First-principles data

Crystal  Symmetry  Case  Functional  Result  expt.
Sc2CoNiGa2  Pmc21  -  PBE  bulk modulus B 113 GPa  -
zavaritskite (BiOF)  P4/nmm  -  r2SCAN  atomic volume 14.5 Å^3/atom  volume 14.66 Å³/atom (diffraction)
Ir2Zn2In  P-3m1  -  r2SCAN  bulk modulus B 147 GPa  -
KB2C  #139  -  r2SCAN  atomic volume 13.9 Å^3/atom  -
chromium difluoride  #14  -  r2SCAN+rVV10  ρ_calc 3.90 g cm⁻³; signed distance to the hull of all other phases (positive above) 73 meV atom⁻¹; cohesive energy (E_coh) 4.55 eV/atom  density 3.79 g/cm³ (monoclinic), cohesive energy 4.75 eV per atom (heats of formation)
LiV2B6  #191  -  PBE  ρ_calc 3.87 g cm⁻³; cohesive energy (E_coh) 6.10 eV/atom; DOS at the Fermi level 0.26 per eV per atom  -
LiMn4O8  Cm  -  r2SCAN+U+rVV10  net spin moment 0.00 μ_B/atom  -
LaBi2O4I  #99  -  HSE06  computed smallest direct gap 3.36 eV  -
Cs2Rb2OBr2  I4/mmm  -  a learned potential, quasi-harmonic to first order, on a structure that the potential relaxed and DFT didn't  average linear thermal expansion coefficient at room temperature (machine-learning potential) 33.8 ×10⁻⁶ K⁻¹; MLIP-predicted mode-averaged Gruneisen parameter at room temperature 1.46; thermal pressure coefficient at room temperature from a machine-learning potential 1.57 MPa/K; MLIP-predicted coefficient of thermal expansion αa at room temperature 33.8 ×10⁻⁶ K⁻¹; αb (300 K, MLIP) 33.8 ×10⁻⁶ K⁻¹; αc (300 K, MLIP) 33.7 ×10⁻⁶ K⁻¹  -
wurtzite-stannite CZGS  #31  -  PBE  ρ_calc 4.27 g cm⁻³; signed distance to the hull of all other phases (positive above) 4 meV atom⁻¹; cohesive energy (E_coh) 3.47 eV/atom  density 4.37 g/cm³ (orthorhombic wurtz-stannite, observed)
PaCo2Si2  I4/mmm  -  r2SCAN  formation enthalpy -0.72 eV/atom  -
Mn2SiN3  #9  -  r2SCAN  largest local moment 3.38 μB; magnetization 0.03 T; absolute value of the spin polarization at EF 1 %; lowest energy among non-FM spin configurations, referenced to FM -302.5 meV per magnetic atom  -
Cr4Si2N7  #164  -  r2SCAN  largest local moment 2.23 μB; magnetization 0.00 T; absolute value of the spin polarization at EF 0.0 %; lowest energy among non-FM spin configurations, referenced to FM -111 meV per magnetic atom  -
CoReO4  Cmmm  -  r2SCAN+U  computed bandgap 0.91 eV  -
CaRu2P2  #139  -  r2SCAN+rVV10  net spin moment 0.00 μ_B/atom  -
LiCuSc2Se4  #12  -  r2SCAN+rVV10  net spin moment 0.00 μ_B/atom  -
Mn4FeCo2Al  P4/nmm  -  r2SCAN  net spin moment 0.00 μ_B/atom  -
MgB2C2  Cmce  -  r2SCAN  formation enthalpy -0.23 eV/atom  -
PdSeS  #14  -  vdW-DF3-opt2  computed Eg (freestanding monolayer) 1.40 eV  -
Rb2PtSe2  #71  -  r2SCAN+rVV10  ρ_calc 6.06 g cm⁻³; signed distance to the hull of all other phases (positive above) -94 meV atom⁻¹; cohesive energy (E_coh) 3.69 eV/atom  -
RbLiBeF4  #82  -  HSE06  computed bandgap 9.48 eV  -
Be4P2Se  I-4m2  -  r2SCAN+rVV10  formation enthalpy -0.50 eV/atom  -
Be3Al2Si5C8  P3m1  -  HSE06  computed bandgap 1.06 eV  -
Li2Y3Mg  #166  spin-restricted  r2SCAN  ρ_calc 3.11 g cm⁻³; cohesive energy (E_coh) 2.76 eV/atom; DOS at the Fermi level 1.441 per eV per atom  -